Computed values

In the lab, unstrained NiO (rocksalt (cubic), antiferromagnetic, Fm-3m) shows an ordered moment of 1.77 μB (for Ni). NiO in I4/m, #87 (on the lattice of SnO) was studied in rev-vdW-DF2, where its N(E) within ~0.2 eV of E_F equals 1.254 states/eV per atom, its spin polarization ratio near the Fermi energy equals -35.28 % and its largest local magnetic moment (spin contribution) equals 1.165 Bohr magnetons.

F₃GaH₃N in Aem2, #39 (+2.25% biaxial strain in the (010) plane, other dimensions held) was studied in HSE06@PBE, where its theoretical bandgap equals 7.42 eV.

ordered CdS₀.₂₅Te₀.₇₅ in P-43m, #215 (on the lattice of Hg4STe3) was studied in GGA-PBEsol, where its hole eff. mass (directional harmonic avg.) equals 0.131 mₑ.

CrMg₂N₄Ta in P2/m, #10 was studied in GGA-PBEsol, where its Debye temperature (elastic) equals 725.8 K.

L12-ordered AgCu₃ was studied in GGA-PBEsol, where its N(E) within ~0.2 eV of E_F equals 0.307 states/eV per atom, its G_VRH equals 49.95 GPa, its VRH Young's modulus equals 134.8 GPa, its elastic modulus C11 equals 184.8 GPa, its elastic modulus C12 equals 131.6 GPa and its elastic modulus C44 equals 76.03 GPa.

CsInMo2O8 in P-3m1 (+2.4% uniaxial strain along [11-20]) was studied in LAK, where its theoretical bandgap equals 4.80 eV.

SnSi4O9 in C2 (at 6 GPa) was studied in GGA-PBEsol, where its hole eff. mass (directional harmonic avg.) equals 2.512 mₑ.

Within r²SCAN, Fe₂Pt₅Zn in I4/mmm, #139 is found to have a volume per atom of 14.4 Å³/atom.